Ag2HgGeSe3Te (space group Cm, no. 8) by r2SCAN+SOC → volume 27.8 A^3/atom
BaPd5 (space group P6/mmm, no. 191) by r2SCAN+rVV10 → volume 19.1 A^3/atom
CoTe (space group P63/mmc) by r2SCAN → volume 17.2 A^3/atom
YZrZn2 (space group P4/mmm, no. 123) by PBEsol → volume 19.7 A^3/atom
HfZr3V4Ge4 (space group I4mm, no. 107) by SOGGA → volume 16.2 A^3/atom
SrNbNO2 (space group P4mm) by Hartree-Fock (remark: doubtful: it relaxed to a cell whose proportions differ from the given one's by over 8%) → volume 15.0 A^3/atom
CoNiAgIr (space group Pmm2, no. 25), -1% uniaxial strain along [010] by SevenNet-l3i5 (machine-learned potential) → volume 13.7 A^3/atom
SrLaZn2Si2 (space group P-3m1) by MACE-MPA-0 (machine-learned potential) → volume 23.3 A^3/atom
TaPt (space group P4/mmm, no. 123) by PBEsol → volume 15.9 A^3/atom
Rb2Li2MgZnSe4 (space group C222, no. 21) by PBEsol+D3(BJ) → volume 23.2 A^3/atom
Ti7MnGe4 (space group C2/m, no. 12), -0.8% biaxial strain in the (001) plane by PET-OMAD-S (machine-learned potential) → volume 15.0 A^3/atom
barium monosilicide (space group Pnma, no. 62) by vdW-DF-cx → volume 30.3 A^3/atom [measured: BaSi (Cmcm): volume 30.97 Å³/atom (diffraction)]
Ge3Se4O2 (space group P1, no. 1), -1.2% biaxial strain in the (010) plane by PET-OMAD-S (machine-learned potential) → volume 22.3 A^3/atom
LiH3S2 (space group C2/m, no. 12) by rVV10 → volume 16.4 A^3/atom
CsPbInCl6 (space group P312, no. 149) by PBEsol → volume 36.2 A^3/atom
GaAlNP (space group Pmn21, no. 31) by PBEsol → volume 15.1 A^3/atom
Rh2CdIn3 (space group Fmmm) by LDA → volume 20.1 A^3/atom
WTiZrSnS8 (space group P-1) by N12 → volume 21.2 A^3/atom
MgGa2HfO6 (space group R3, no. 146), +2.4% uniaxial strain along [11-20] by PBEsol → volume 10.6 A^3/atom
nickel diselenide (space group P-3m1, no. 164) by LDA → volume 17.4 A^3/atom [measured: NiSe2 (Pa-3): volume 17.67 Å³/atom (diffraction)]
Pb4SeS2Te (space group Cmmm, no. 65) by PBEsol → volume 28.4 A^3/atom
zinc blende mercury(II) telluride, +2% uniaxial strain along [111] by HSEsol → volume 34.4 A^3/atom [measured: unstrained HgTe (F-43m): volume 34.01 Å³/atom (diffraction)]
Cd4ZnSeTe4 (space group R3m, no. 160) by HSE06 → volume 32.7 A^3/atom
LuPtGe3 (space group I4mm, no. 107) by PET-OMat-S (machine-learned potential) → volume 19.6 A^3/atom
Zr2PdSi2 (space group Immm, no. 71) by BEEF-vdW → volume 17.2 A^3/atom
magnesium boronitride (space group P4/mmm, no. 123), started as Pmmm by AM05 → volume 10.7 A^3/atom [measured: Mg3BN3 (P63/mmc): volume 12.46 Å³/atom (diffraction)]
IrRhPt10 (space group I4/mmm), at 1.5 GPa by r2SCAN → volume 15.0 A^3/atom
TaTiWMo (space group F-43m) by TM → volume 16.2 A^3/atom
In3AlP2Sb2 (space group P3m1, no. 156) by r2SCAN → volume 28.8 A^3/atom
elemental rhodium (space group P63/mmc, no. 194), +2% biaxial strain in the (0001) plane by PET-OMat-S (machine-learned potential) → volume 14.4 A^3/atom [measured: unstrained Rh (Fm-3m): volume 13.75 Å³/atom (diffraction)]
KMoCl6 (space group R-3) by LDA → volume 25.0 A^3/atom
Pd4Au4Ge (space group I4/mmm, no. 139) by PET-OMat-S (machine-learned potential) → volume 16.6 A^3/atom